Computed values

V in Im-3m, +0.75% biaxial strain in the (110) plane
functional: PBE
volume per atom: 13.5 A^3/atom
experiment: unstrained V (Im-3m): volume 13.78 Å³/atom (diffraction)

GaBNP in P3m1, +3.6% biaxial strain in the (0001) plane
functional: TPSS
volume per atom: 12.7 A^3/atom

rock-salt SnAs in Fm-3m, -1% uniaxial strain along [001]
functional: PBE
volume per atom: 24.3 A^3/atom

cubic HfPtSi in F4̄3m, No. 216, ε_biax = -1.5% in the (111) plane
functional: PBEsol
volume per atom: 18.1 A^3/atom
experiment: unstrained HfPtSi (Pnma): volume 15.91 Å³/atom (diffraction)

GaN, ε_biax = -2.25% in the (0001) plane
functional: AM05
volume per atom: 11.0 A^3/atom
experiment: unstrained GaN (P63mc): volume 11.52 Å³/atom (diffraction)

Ag2Au in R-3m
functional: MACE-MPA-0 (machine-learned potential)
volume per atom: 18.0 A^3/atom

ZnSe, ε_biax = +2% in the (111) plane
functional: PBEsol
volume per atom: 22.9 A^3/atom
experiment: unstrained ZnSe (F-43m): volume 22.55 Å³/atom (diffraction)

cubic IrCuAl in F4̄3m, No. 216
functional: LDA
volume per atom: 14.5 A^3/atom

NaCl-type BaS
functional: PET-OMat-S (machine-learned potential)
volume per atom: 33.7 A^3/atom
experiment: volume 32.58 Å³/atom (diffraction)

galena (PbS) in Fm-3m
functional: PET-OMAD-S (machine-learned potential)
volume per atom: 25.7 A^3/atom
experiment: volume 25.98 Å³/atom (200 K, diffraction)

tetragonal Ga₂AlPAs₂ in I4̄m2, No. 119
functional: rSCAN
volume per atom: 22.1 A^3/atom

tetragonal YRh₂Ge₂ in I4/mmm, No. 139
functional: PET-MAD-S 1.6 (machine-learned potential)
volume per atom: 17.4 A^3/atom
experiment: volume 17.18 Å³/atom (diffraction)

cubic CoAl in P2₁3, No. 198
functional: PBEsol
volume per atom: 11.7 A^3/atom

trigonal YScGaN₃ in P3m1, No. 156
functional: LDA
volume per atom: 11.3 A^3/atom

NaCl-type CdS
functional: revPBE+D3(BJ)
volume per atom: 19.7 A^3/atom
experiment: CdS (F-43m): volume 24.81 Å³/atom (diffraction)

rock-salt LiBr
functional: LDA
volume per atom: 18.8 A^3/atom
experiment: volume 20.81 Å³/atom (diffraction)